Calculated properties

Task: estimate the DFT-LDA result for MgScPt(001) surface (space group Pnma) (4.1 Å film) (remark: doubtful: it includes the strain energy of another functional's geometry).
Answer: surface energy 1.19 J/m2

Q: What does DFT (PBEsol) give for Ag2AlBO4 (space group I-4) (remark: doubtful)?
A: The hole mass (harmonic mean over directions) is 3.615 m_e.

Q: What does SevenNet-0 (machine-learned potential) give for MoNiCu (space group P-6m2)?
A: The volume is 12.8 Å³/atom.

Task: estimate the DFT (PBEsol) result for Cu₂AlBSe₄ (space group I-4).
Answer: energy of formation -0.35 eV/atom

Task: estimate the r2SCAN+D3(BJ) result for a V_Se⁰ center (next to 2 Ir and 1 Ni) in IrNiSe₄ (space group C2/m) (36-atom cell).
Answer: density of states within about 0.4 eV of the Fermi level 0.403 states/eV per atom

Q: What does SOGGA11 give for Cu2InGaTe4 (space group I-42m)?
A: The theoretical widest gap near the Fermi level is 0.204 eV and the theoretical gap between filled and empty levels is 0.204 eV.
Experimentally, Cu2InGaTe4 (alloy, I-42d) has a band gap of 1.27 eV (film, optical absorption).

Task: estimate the BEEF-vdW result for BaPd₂Al₅ (space group Immm) (remark: doubtful: it includes the strain energy of another functional's geometry).
Answer: energy of formation -0.56 eV/atom

Task: estimate the HSE06 hybrid DFT result for Cs2Li2TiO4 (space group P-1).
Answer: theoretical widest gap near the Fermi level 5.492 eV and theoretical gap between filled and empty levels 5.492 eV

Q: What does SevenNet-0 (machine-learned potential) give for an As_Te center (6-fold site) in AgTeO₃ (space group P2₁/m) (1 in 8)?
A: The substitution energy is -0.29 eV.

Q: What does DFT (PBEsol) give for MnPtCuAl (space group F-43m)?
A: The net moment is 0.91 μB/atom.

Q: What does TM give for RbSbS₂(010) surface (space group P-1) (9.2 Å film) (remark: doubtful: it includes the strain energy of another functional's geometry)?
A: The surface energy is 0.33 J/m2.

Task: estimate the DFT (PBEsol) result for Cr₂Co (space group I4/mmm).
Answer: lattice constant a 2.418 Å and lattice constant c 11.04 Å

Task: estimate the r2SCAN+rVV10 result for Cl substituting for Br in a sheet of CaOBr (1 in 8) (remark: doubtful).
Answer: ionization energy 7.72 eV

Q: What does r2SCAN meta-GGA give for a K_Sr center in SrIrIn₂ (space group Cmcm) (1 in 8) (remark: doubtful)?
A: The substitution energy is 1.69 eV.

Q: What does rMS-RPBEl give for a S_Cd⁰ center (next to 1 S and 3 Se) in Cd₅ZnS₂Se₄ (space group P31m) (36-atom cell, from the pure elements) (remark: doubtful: it includes the strain energy of another functional's geometry)?
A: The defect formation energy is 3.59 eV.

Task: estimate the r2SCAN meta-GGA result for an Oᵢ⁰ center in Ti₆VMoC₄ (space group R3m) (24-atom cell, from the pure elements).
Answer: defect formation energy -6.19 eV